We ran PBE on the (110) surface of Fe2CoPd [P4/mmm] (7.8 Å film) and found that its γ_surf is 1.97 J/m2.
We ran PET-OMAD-S+D3(BJ) (machine-learned potential) on a two-dimensional (2D) nanosheet of BiS₃Sb [P2₁/m] (1 layer) and found that its formation energy is -0.35 eV/atom.
When a Hg-on-Au substitution (Hg_Au) (next to 1 Au, 4 Cu and 5 In) in Au₃CuIn₂ [P4mm] (1 in 12) is calculated with PBEsol, the substitution energy is 0.52 eV.
We ran HSE06 on the (11-20) Al₂As₃B surface [P3m1] (7.7 Å film) and found that its theoretical energy band gap is 1.52 eV.
We ran PBEsol on BiO₄S₂Sc₃ [Amm2] and found that its average electron effective mass is 0.99 m0.
When Ta2O5 (Pmmm) is measured, the volume is 12.73 Å³/atom (diffraction). When tantalum(V) oxide [Cmmm] is calculated with PBEsol, the V/N is 13.8 Å³ per atom.
Measurements on ZnSe (F-43m) find a band gap of 2.58 eV (sphalerite, at Γ). When zinc-blende ZnSe [F-43m] is calculated with HSE06@PBE, the theoretical energy band gap is 2.37 eV.
When Al₂As₃In₂Sb [Amm2] is calculated with HSE06@PBE, the theoretical energy band gap is 0.86 eV.
When the (11-20) Pb₅S₃Se₂ surface [R-3m] (4.2 Å film) is calculated with r²SCAN, the ionization potential is 4.99 eV.
In the lab, InTe (Fm-3m) shows a = 6.154 Å (NaCl type, metastable, retained from high pressure, X-ray powder diffraction). When InTe [Fm-3m] is calculated with PBEsol, the lattice parameter a is 6.160 Å.
We ran PBE on a neutral Ti vacancy in Zr3TiN4 [Pmmm] (32-atom cell, from the pure elements) and found that its E_f is 2.69 eV.
When ZrO2 (phase not stated) is measured, the electron affinity is 2.5 eV. We ran HSE06@PBE on the (100) ferroelectric orthorhombic zirconium oxide surface (10.5 Å film) and found that its EA is 3.09 eV.
Measurements on undoped HgTe (F-43m) find a band gap of 0 eV (a semimetal, at an unstated temperature). When a Bi-on-Te substitution (Bi_Te) in mercuric telluride [F-43m] (6.25% Bi) is calculated with PBEsol0 (remark: doubtful: the k-mesh, or the interpolation on it, may be too coarse), the theoretical largest gap near E_F is 0.640 eV, the theoretical energy gap between occupied and unoccupied states is 0.640 eV, the net spin magnetisation per cell is 3 μ_B and the highest spin magnetic moment among all atomic sites is 0.306 μ_B.
We ran LDA on N₆NbTa₅ [P-62m] and found that its D(E) averaged from about 0.4 eV below to about 0.4 eV above E_F is 0.112 states/eV per atom.
When the (001) surface of FePtSi2 [P21] (14.1 Å film) is calculated with rev-vdW-DF2 (remark: doubtful), the E_vac − E_F is 5.12 eV.
When a (110) thin film of PdSbSc (about 9 Å thick (on the ordered crystal's own axes)) is calculated with HSE06, the theoretical energy band gap is 0.38 eV.
We ran MACE-MPA-0 (machine-learned potential) on zirconium titanate [Cmmm] and found that its V/N is 12.0 Å³ per atom.
When MgO₂Zn [R-3m] is calculated with PBE (remark: doubtful: it includes the strain energy of another functional's geometry), the formation energy is -2.00 eV/atom.
When C₂SiZr [P3m1] is calculated with LDA (remark: doubtful: it includes the strain energy of another functional's geometry), the formation energy is -0.02 eV/atom.
When the (11-20) surface of TlAlPAs [P3m1] (10.3 Å film) is calculated with HSE06, the ionization potential is 5.25 eV.
When the (100) HfO₈Ti₂Zr surface [Imm2] (10.1 Å film) is calculated with r²SCAN, the ionization potential is 7.41 eV.
We ran HSE06 on the (100) GeSi₃Sn₂ surface [Imm2] (8.3 Å film, hydrogen-capped) and found that its theoretical energy band gap is 1.42 eV.
When a two-dimensional (2D) nanosheet of HfSSe [R3m] (1 layer) is calculated with PBE+D3(BJ) (remark: doubtful), the ionization potential is 6.53 eV.
We ran PBEsol on the (001) surface of CrNb2CN2 [Immm] (13.8 Å film) and found that its E_vac − E_F is 3.51 eV.